Simulation summary

compound, symmetry, system, experiment, method, theoretical smallest direct gap [eV]
Cs2NaGaF6, "Fm-3m, #225", -, -, HSE06, 8.006
ordered In0.5Ga1.5O3, "R3, #146", -1.2% biaxial strain parallel to (0001), "In0.5Ga1.5O3 (alloy, monoclinic beta-Ga2O3 type (dominant), C2/m): band gap 4.55 eV (film)", PBEsol, 2.341
SnBeS2, "P-6m2, #187", -, -, r2SCAN+rVV10+SOC, 1.498
ordered Mg0.5Zn0.5GeO3, "R3, #146", +1% biaxial strain parallel to (0001), -, mBJ, 4.803